| Formula | Space group | System | experiment | Functional | Theoretical least direct gap [eV] |
|---|---|---|---|---|---|
| CdI2-type GeI2 | P-3m1 | on the r2SCAN+rVV10 structure | band gap = 2.59 eV (optical measurement) | LC-ωPBE | 6.88 |
| KF | #225 | - | band gap = 11.0 eV (NaCl structure, approximate value) | PBE0 | 8.89 |
| Ca(OH)2 | P-3m1 | - | - | HSE06 | 5.89 |
| chalcostibite CuSbS2 | Pnma | on the r2SCAN+rVV10 structure | smallest direct gap = 1.45 eV (powder, diffuse reflectance) | DD-r²SCANH with spin-orbit coupling | 1.48 |